First-principles data

Q: What does r²SCAN+rVV10 give for Rb2HfIBr5 (I4mm)?
A: The distance to the next valence band is 0.00 eV.

As measured, LaSn3 (Pm-3m) has a Young's modulus of 64 GPa (nanoindentation) and a bulk modulus of 51.5 GPa (295 K, from elastic constants of the neutron phonon dispersion).
Task: estimate the DFT (r2SCAN) result for L12 LaSn3 (Pm-3m).
Answer: shear modulus 24.4 GPa, Young's modulus 64.3 GPa, Poisson ratio 0.32, density 7.43 g/cm³, hydrostatic bulk modulus 59.3 GPa and universal anisotropy index 0.86

Task: estimate the r²SCAN+U result for Sr2FeZrO6 (Fm-3m).
Answer: permittivity at 633 nm (ε1) 2.3 and permittivity at 633 nm (ε2) 1.3

Q: What does DFT (r2SCAN) give for Zr6NiIr5 (Immm)?
A: The interband ε2 (0.5 eV) is 98, the interband ε2 (0.75 eV) is 74, the interband ε2 (1 eV) is 38, the interband ε2 (1.25 eV) is 23, the interband ε2 (1.5 eV) is 19 and the interband ε2 (2 eV) is 12.